DFT results

At the r2SCAN+U level, SrEu(OH)2I2 [Cm, monoclinic] shows a Curie point Tc of 0.64 K, a magnetic transition temperature (MFA) of 0.88 K, a Weiss temperature θW of 0.88 K, a magnon band width of 0.13 meV, a magnon stiffness constant D of 0.35 meV Å² and an exchange stiffness of 0.01 pJ/m.

According to r2SCAN, CaCo4Sn4Ge2 [I-42m, tetragonal] has a Curie point Tc of 6.2 K, a magnetic transition temperature (MFA) of 7.1 K and a Weiss temperature θW of 7.1 K.

According to r2SCAN, Na5V3Cl12 [P-62m, hexagonal] has a Curie point Tc of 20 K, a magnon band width of 36 meV, a magnon stiffness constant D of 13 meV Å² and an exchange stiffness of 0.09 pJ/m.

At the r2SCAN level, Ni4AuGa [C2/m, monoclinic] shows a Curie point Tc of 135 K, a magnon stiffness constant D of 512 meV Å² and an exchange stiffness of 4.5 pJ/m.

At the r2SCAN level, Zr2Mn3 [Fdd2] shows a Curie point Tc of 730 K, a magnetic transition temperature (MFA) of 926 K, a Weiss temperature θW of 872 K, a magnon band width of 284 meV, a magnon stiffness constant D of 477 meV Å² and an exchange stiffness of 17 pJ/m.

At the r2SCAN level, Zr5Ga2Sn [I4/mcm] shows a Curie point Tc of 200 K, a magnetic transition temperature (MFA) of 379 K and a Weiss temperature θW of 371 K.

According to r2SCAN, Mn3Br7Cl [P3m1, trigonal] has a Curie point Tc of 181 K, a magnetic transition temperature (MFA) of 220 K, a Weiss temperature θW of 220 K, a magnon band width of 38 meV, a magnon stiffness constant D of 160 meV Å² and an exchange stiffness of 2.9 pJ/m.

According to r2SCAN, CaLaMgAg [P4mm, tetragonal] has a Curie point Tc of 27 K, a magnetic transition temperature (MFA) of 58 K, a Weiss temperature θW of 58 K and a magnon band width of 207 meV.

At the r2SCAN level, double perovskite La2NiMnO6 [P21/c, monoclinic] shows a Curie point Tc of 192 K, a magnetic transition temperature (MFA) of 315 K, a Weiss temperature θW of 282 K, a magnon band width of 170 meV, a magnon stiffness constant D of 82 meV Å² and an exchange stiffness of 1.4 pJ/m. As measured, it has a Curie temperature of 288 K (roughly, by SQUID magnetometry, on a single crystal). As measured, La2NiMnO6 (double perovskite) has a Curie-Weiss temperature of 274 K (ceramic, Curie-Weiss fit).

At the r2SCAN+U level, La2EuS4 [I-42d, tetragonal] shows a Curie point Tc of 2.2 K, a magnetic transition temperature (MFA) of 3.7 K, a Weiss temperature θW of 3.7 K, a magnon band width of 0.54 meV, a magnon stiffness constant D of 0.83 meV Å² and an exchange stiffness of 0.01 pJ/m.

At the r2SCAN level, CoAs [Pnma] shows a Curie point Tc of 57 K.

According to r2SCAN, MgNi4Cu [F-43m, cubic] has a Curie point Tc of 150 K and a magnon band width of 569 meV.

According to r2SCAN, Sc5Mg2Fe2 [Cmce, orthorhombic] has a Curie point Tc of 149 K, a magnetic transition temperature (MFA) of 483 K, a Weiss temperature θW of 483 K and a magnon band width of 213 meV.

According to r2SCAN, La3Mg2Ag [P4/mmm, tetragonal] has a Curie point Tc of 23 K, a magnetic transition temperature (MFA) of 32 K, a Weiss temperature θW of 5.4 K and a magnon band width of 167 meV.

According to r2SCAN, Ba4ZnNb3O12 [Im-3m] has a Curie point Tc of 77 K, a magnetic transition temperature (MFA) of 143 K, a Weiss temperature θW of 143 K and a magnon band width of 441 meV.

At the r2SCAN level, Cr2PdC [R3m, rhombohedral] shows a Curie point Tc of 571 K.